First-principles data

Within SOGGA, CdSn2Se3 (Immm) is found to have a density of states within about 0.2 eV of the Fermi level of 0.122 states/eV per atom. Within LAK, GeSi₆C₆Sn (R3m) is found to have a density of states within about 0.4 eV of the Fermi level of 0.089 states/eV per atom. C₂₀H₁₀N₄S₂ (P1̄) (1 GPa) was studied in rVV10, where its lowest optical phonon at the zone centre (negative if imaginary) equals 27.26 cm⁻¹. TiSiGe (P2/c) (-4.5% biaxial strain parallel to (010), zero out-of-plane strain) was studied in PBEsol, where its density of states within about 0.4 eV of the Fermi level equals 0.359 states/eV per atom, its energy relative to the unstrained cell equals 70.96 meV/atom and its mean in-plane stress, positive in tension equals -19.35 GPa. FePtZnCu (I4̄m2) was studied in PBEsol, where its volume equals 12.9 Å³ per atom. AgAuSnO₂ (C2/c) was studied in MACE-MPA-0 (machine-learned potential) (remark: without LO-TO splitting), where its top optical phonon equals 454 cm⁻¹. MoC (P-6m2) (on the lattice of VC) was studied in MACE-MPA-0 (machine-learned potential), where its shear modulus (Hill average) equals 182.7 GPa, its Young's modulus (Hill average) equals 494.9 GPa, its elastic constant C11 equals 739.0 GPa, its elastic constant C12 equals 371.6 GPa, its elastic constant C13 equals 476.5 GPa and its elastic constant C33 equals 1151 GPa. Within MS2, Pb₂AlTaO₆ (P4/mmm) (remark: doubtful) is found to have a mean electron mass of 0.42 electron masses. Within r2SCAN, rock-salt indium monoantimonide (1 GPa) is found to have a volume of 27.8 Å³ per atom. As measured, InSb (F-43m) at ambient pressure has a volume of 34.12 Å³/atom (diffraction). LaNiSb₂ (P4/nmm) was studied in HSE06, where its calculated band gap equals 0.00 eV. Within MACE-MPA-0 (machine-learned potential), Zn₂PbSe₄ (I4̄) is found to have an energy of formation of -0.42 eV per atom. Sb₄S₃Se₂Te (P3m1) was studied in r2SCAN+D3(BJ), where its energy of formation equals -0.26 eV per atom.